Simulation summary

GW (G0W0 from PBE) gives ZnCdS$_{2}$ (space group P-4m2, #115) a calculated smallest direct gap of 2.400 eV.

GGA-PBEsol gives GaAlBa$_{2}$Si$_{2}$H$_{2}$ (space group Cm, #8) a volume of 20.1 Å³ per atom.

Measurements on unstrained Ir (Fm-3m) find a volume of 14.15 Å³/atom (diffraction). GFN1-xTB (tight binding) predicts that fcc Ir (space group Fm-3m) (+1.5% biaxial strain in the (001) plane) has a volume of 15.5 Å³ per atom.

GGA-PBEsol gives Ru$_{2}$LaSi$_{2}$ (space group I4/mmm, #139) (remark: without LO-TO splitting) a highest zone-center phonon frequency of 399 cm⁻¹.